Computed values

non-SCC DFTB (tight binding) run on low cristobalite (O₂Si), +2.4% (001) biaxial strain finished: volume = 14.3 A^3/atom [lab value: unstrained O2Si (P41212): volume 14.27 Å³/atom (diffraction)]
PBEsol run on ordered Mg₀.₇₅Cd₀.₂₅O (Cm, no. 8), external pressure of 4 GPa finished: volume = 11.9 A^3/atom
r2SCAN+rVV10 run on PtS₂ (P3̄m1, no. 164) (remark: doubtful: it relaxed to a cell whose proportions differ from the given one's by over 8%) finished: volume = 18.7 A^3/atom [lab value: volume 18.26 Å³/atom (diffraction)]
PBE run on BiCs₃ (Fm3̄m, no. 225), external pressure of 2 GPa finished: volume = 45.6 A^3/atom